DFT results

At the GGA-PBEsol level, AgInSe2 (R3m) shows a density of 5.750 g/cm³, a mean distance to the nearest neighbour of 2.576 Å, a lattice constant a of 4.302 Å, a lattice constant c of 20.57 Å and a shortest distance from Ag to another atom of 2.538 Å. When AgInSe2 (chalcopyrite, I-42d) is measured, the density is 5.8 g/cm³.

At the GGA-PBE level, SnTiSr2O6 (I4/m) (remark: without LO-TO splitting) shows a highest zone-center phonon of 753 cm-1.

According to PET-OMat-S (machine-learned potential), Cr4MoCAs4 (P3m1) has an elastic constant C44 of 144.9 GPa, a Poisson's ratio (Hill average) of 0.254, a longitudinal speed of sound in a polycrystal of 6.169 km/s, a transverse speed of sound in a polycrystal of 3.543 km/s and an elastic Debye temperature of 495.3 K.

At the GGA-PBEsol level, Al2Ga3As4Sb (R3m) (+1.6% equibiaxial strain in (0001)) shows a volume of 25 Å³/atom.

According to GGA-PBE, sphalerite zinc(II) selenide has a shear modulus (Hill average) of 26.99 GPa, a Young's modulus (Hill average) of 69.90 GPa, an elastic constant C11 of 79.83 GPa, an elastic constant C12 of 45.32 GPa and an elastic constant C44 of 36.42 GPa. Experiment gives it a shear modulus of 28.9 GPa (polycrystal, ultrasonic pulse-echo overlap), a Young's modulus of 68.9 GPa, a C11 of 89.5 GPa (cubic, single crystal, 300 K, ultrasonic), a C12 of 51.5 GPa (cubic) and a C44 of 39.6 GPa (single crystal, 298 K).

According to GGA-PBE, a 2D sheet of MoWS2Se2 (biaxial strain ε∥ = +1.6%) has an electron affinity of 4.1 eV.

At the GGA-PBEsol level, Ag3Br2I (P-6m2) shows a formation energy of -0.3 eV/atom.

According to GGA-PBEsol, Sn2SiGeS4Se4 (C2) has a volume of 27 Å³/atom.

At the GGA-PBEsol level, Mg3P2 (magnesium phosphide) (P-3m1) (under biaxial strain of +1% in the (0001) plane, other dimensions fixed) shows a static dielectric constant of 23.

According to DFT-LDA, PbSi3C2Ge2 (P3m1) (remark: doubtful: it includes the strain energy of another functional's geometry) has a formation energy of 0.3 eV/atom.

According to r²SCAN+rVV10, RuPdZnPb (P4mm) (-1.6% biaxial strain in the (001) plane) has a calculated band gap of 0.0 eV.

At the SevenNet-0 (machine-learned potential) level, TiCo2Be (Fm-3m) shows a longitudinal speed of sound in a polycrystal of 6.350 km/s, a transverse speed of sound in a polycrystal of 3.291 km/s and an elastic Debye temperature of 494.1 K.

According to r2SCAN meta-GGA, AuCoZrLa (Amm2) has a density of states within about 0.2 eV of the Fermi level of 0.807 states/eV per atom and a mean Fermi velocity of 3.587 10⁵ m/s.

At the SevenNet-l3i5 (machine-learned potential) level, IrAuCd4Al2 (R3m) (remark: without LO-TO splitting) shows a highest zone-center phonon of 326 cm-1.

According to r²SCAN+D3(BJ), TlCsBrF2 (Imm2) (remark: doubtful) has an electron effective mass of 0.74 m_e.

At the GGA-PBEsol level, Mn2Cu3 (I4/mmm) (-1% uniaxial strain along [100]) shows a density of states within about 0.2 eV of the Fermi level of 0.631 states/eV per atom, a spin polarisation near the Fermi level of -42.35 %, a largest spin moment on one atom of 3.450 μB, an energy relative to the unstrained cell of -0.008 meV/atom and a uniaxial stress, positive in tension of 0.021 GPa.

At the SevenNet-0 (machine-learned potential) level, TaCrC2 (R-3m) shows a shear modulus (Hill average) of 93.23 GPa, a Young's modulus (Hill average) of 249.2 GPa, an elastic constant C11 of 404.2 GPa, an elastic constant C12 of 220.4 GPa, an elastic constant C13 of 190.8 GPa and an elastic constant C33 of 307.7 GPa.

According to MS2, Ag2CoSn (P4/nmm) has a density of states within about 0.2 eV of the Fermi level of 0.347 states/eV per atom.

At the MS2 level, zinc-blende GaP (F-43m) (remark: without LO-TO splitting) shows a highest zone-center phonon of 374 cm-1. In experiments on it, the highest zone-centre phonon is 367.3 cm⁻¹ (zinc blende, 300 K, Raman scattering).

At the PBE0 level, GaSc3N4 (R-3m) shows a calculated band gap of 2.3 eV.

According to GGA-PBE, a 2D sheet of GaAgSSe has a density of states within about 0.2 eV of the Fermi level of 0.741 states/eV per atom and a mean in-plane Young's modulus of the sheet of 22.89 N/m.

According to rev-vdW-DF2, Sn2SSe (Pmn21) (+3% equibiaxial strain in (010)) has a longest distance from S to its first shell of neighbours of 2.730 Å and a strain normal to the (010) plane of -1.696 %.

According to GGA-PBEsol, AlGaN2 (P3m1) (+2% equibiaxial strain in (0001)) has a strain normal to the (0001) plane of -1.044 %.

At the GGA-PBE level, a 2D sheet of ReSeTe (with the lattice vectors of WSeTe) shows a density of states within about 0.2 eV of the Fermi level of 0.423 states/eV per atom.

At the GGA-PBE level, beta-tin(IV) nitride (remark: doubtful) shows a shear modulus (Hill average) of 34.45 GPa, a Young's modulus (Hill average) of 93.35 GPa, an elastic constant C11 of 142.3 GPa, an elastic constant C12 of 97.07 GPa, an elastic constant C13 of 63.96 GPa and an elastic constant C33 of 241.3 GPa. As measured, Sn3N4 (γ, spinel, Fd-3m) has a shear modulus of 64 GPa (nanoindentation).

According to SevenNet-0 (machine-learned potential), ZrOSe (I-4m2) has a volume of 21 Å³/atom.

According to GGA-PBEsol, Mo2WTa2 (Fmmm) (+3% equibiaxial strain in (001)) has a lattice constant a of 3.270 Å, a lattice constant b of 4.703 Å, a lattice constant c of 21.81 Å, a density of 14.61 g/cm³, a mean distance to the nearest neighbour of 2.693 Å and a shortest distance from W to its first shell of neighbours of 2.669 Å.

According to DFT-LDA, NiRuGeSi (Pmn21) (remark: doubtful: it includes the strain energy of another functional's geometry) has a formation energy of -0.5 eV/atom.

According to GGA-PBEsol, IrRu2NbO8 (Imm2) (at 2.5 gigapascals) has a calculated band gap of 0.0 eV.

According to GGA-PBEsol, AlGaO3 (R3m) has a calculated smallest direct gap of 2.958 eV. As measured, AlGaO3 (alloy, R-3c) has a band gap of 6.45 eV (film, XPS energy-loss onset).

According to GGA-PBEsol, AlGaInP3 (P3m1) (+2.25% equibiaxial strain in (11-20)) has a volume of 23 Å³/atom.

At the PET-OMat-S (machine-learned potential) level, SnPdSb2 (R3m) (remark: without LO-TO splitting) shows a highest zone-center phonon of 185 cm-1.